At the r2SCAN level, the molybdenum dioxide(001) surface (Fd-3m, No. 227) (thickness t = 6.1 Å) shows an electronic density of states near the Fermi level (within about 0.2 eV) of 0.349 states/eV per atom.
According to PET-OMat-S (machine-learned potential), a neutral vacancy on the N sublattice in rock salt titanium nitride (32-site supercell, μ_N at the N-rich limit) has an E_f of 2.71 eV.
According to HSE06@PBE, the MgZn2Te3(100) surface (Imm2, No. 44) (thickness t = 6.5 Å) has a theoretical band gap of 2.47 eV.
At the r2SCAN level, the (100) surface of NaLiGa2Te4 (I-4) (10.1 Å film) shows a CBM depth below vacuum of 3.65 eV.
At the PBEsol level, the PrScAgZn(110) surface (P4mm, No. 99) (thickness t = 4.7 Å) shows an electron work function of 3.67 eV.
Measurements on undoped KTa0.5Nb0.5O3 (alloy) find a band gap of 3.6 eV. According to PBEsol, a substitutional Cl impurity at the O site (site 1 of 5) in K2TaNbO6 (C2, No. 5) (1 out of 18) (remark: doubtful: the cells may differ in a second way, such as a distortion that only some of them made, so their differences needn't come from the stated change) has a theoretical largest E_g near the Fermi energy of 1.835 eV and a theoretical E_gap (HOMO-LUMO) of 0.000 eV.
At the r2SCAN level, a 2D slab of HfZrP2Cl2 shows a CBM depth below vacuum of 4.62 eV.
According to PBEsol, a neutral vacancy on the Al sublattice in Sc2GaAlO6 (R3, No. 146) (40-site supercell) has a total spin magnetic moment of the cell of 3 μB and a maximum spin magnetic moment on a single atom of 0.353 μB.
According to PBEsol, Li3Sc (Pm-3m, No. 221) has a volume per atom of 20.9 A^3/atom.
At the LDA level, sulvanite-type copper tantalum sulfide (P-43m, No. 215) (remark: doubtful: it includes the strain energy of another functional's geometry) shows a ΔH_f of -0.66 eV atom⁻¹.
At the MACE-MPA-0 (machine-learned potential) level, ScTaGe4 (F222) shows a polycrystalline shear modulus in the Voigt-Reuss-Hill approximation of 82.01 GPa and an E_VRH of 205.7 GPa.
At the LDA level, a neutral Sc-on-Sn antisite (next to 6 Ag and 3 Sc) in ScAgSn (P31m) (27-atom cell) shows an electronic density of states near the Fermi level (within about 0.4 eV) of 0.590 states/eV per atom.
At the PBE+D3(BJ) level, a neutral Br vacancy in a sheet of CuBr2 (36-atom cell) (remark: doubtful: the cells may be in different spin or electronic states, so their differences needn't come from the stated change) shows an electron work function of 5.65 eV.
At the PBE level, the ordered Mg2Si0.5Ge0.5(11-20) surface (R-3m, No. 166) (thickness t = 9.0 Å) shows an average nearest-neighbor distance ⟨d_NN⟩ of 2.715 Å, a film thickness measured between the outermost atomic centers of 6.928 Å and a shortest interatomic distance of 2.680 Å.
In experiments on KYS2 (R-3m), a = 4.022, c = 21.884 Å (293 K, diffraction). According to PBE, KYS2 (R-3m, No. 166) has an a-axis lattice constant of 4.046 Å, a cell parameter along the c axis of 22.05 Å, a calculated density of 3.063 g/cm3, an average nearest-neighbor distance ⟨d_NN⟩ of 2.876 Å and a shortest interatomic distance of 2.767 Å.
At the r2SCAN+rVV10 level, a sheet of graphite (C) (P63/mmc) (2 layers) shows a cleavage energy of 0.40 J/m2.
At the PBEsol level, the β-yttrium disilicate(110) surface (C2/m, No. 12) (thickness t = 10.7 Å) shows a γ_surf of 1.04 J/m2.
At the PBEsol level, a substitutional Ge impurity at the As site in zinc blende indium arsenide (Ge doping level: 25%) (remark: doubtful) shows a total spin magnetic moment of the cell of 0.406 μB and a maximum spin magnetic moment on a single atom of 0.077 μB.
According to PBE+D3(BJ), a substitutional vanadium impurity at the Hf site in hafnium trisulfide (P21/m, No. 11) (doped at 1 in 8, biaxially strained by +1.5% in the (001) plane) has a total spin magnetic moment of the cell of 1 μB and a maximum spin magnetic moment on a single atom of 1.048 μB.
According to PBE+D3, the (11-20) surface of SnSiGe2 (R3m) (8.2 Å film, hydrogen-capped) has an IP of 4.55 eV.
At the PBEsol level, a neutral vacancy on the C sublattice in Ba2Li2CS (P-6m2, No. 187) (24 atoms per supercell, pure elements as reference) shows an E_f of -0.25 eV.
At the PBEsol level, a neutral Ge interstitial in SnGeSi14 (P-42m) (32-atom cell, from the pure elements) shows an E_f of 2.95 eV.
At the PBEsol level, Ce2O3 (P-3m1) shows a net magnetization of 0.40 Bohr magnetons per atom.
At the HSE06 level, Sn4GeC3 (P-43m, No. 215) shows a theoretical band gap of 0.00 eV.